Calculated properties

When ZnGa2Po4 (Ama2, orthorhombic) is calculated with HSE06, the calculated band gap is 0.18 eV.

We ran HISS on KU2S6 (Immm, orthorhombic) and found that its calculated band gap is 0.00 eV.

We ran rSCAN on TiMnO3-II (P = 10 GPa) and found that its calculated band gap is 1.76 eV.

When ordered NaSe0.5S0.5 (P6_3mc, hexagonal) (+1.6% (10-10) biaxial strain, out-of-plane dimension fixed) is calculated with DSH, the calculated band gap is 2.51 eV.

When Cs2RbInF6 (Fm-3m, cubic) is calculated with CAM-B3LYP, the calculated band gap is 10.61 eV.

When BiCl3 (bismuth(III) chloride) (Pmmn, orthorhombic) is calculated with DSH, the calculated band gap is 5.12 eV.

When LaCuF6 (R-3m, rhombohedral) is calculated with r2SCANh, the calculated band gap is 2.83 eV.

We ran HISS on NiWS4 (P2/c, monoclinic) and found that its calculated band gap is 0.00 eV.

When Nb2AlC MAX phase (uniaxial strain ε = +1.2% along [11-20]) is calculated with MS-PBEl, the calculated band gap is 0.00 eV. As measured, unstrained Nb2AlC (P63/mmc) has a band gap of 0 eV (a metal, no gap).

When Ag2ZnSiO4 (Pc, monoclinic) (+1.6% (001) biaxial strain) is calculated with HSE06, the calculated band gap is 2.25 eV.

When Rb2TeCl4Br2 (I4/mmm, tetragonal) is calculated with optB88-vdW, the calculated band gap is 1.95 eV.

When Sc2Bi2Sb2Se9 (Cm, monoclinic) is calculated with HSE06+D3(BJ), the calculated band gap is 1.29 eV.